First-principles data

Crystal & Symmetry & Method & Volume per atom [Å3/atom] & measured \\
\hline
orthorhombic ZnO & Pnma & r²SCAN & 12.1 & ZnO (P63mc): volume 11.90 Å³/atom (298 K, diffraction) \\
triclinic ZnMg5Ge3O12 & P1 & GGA-PBEsol & 13.4 & - \\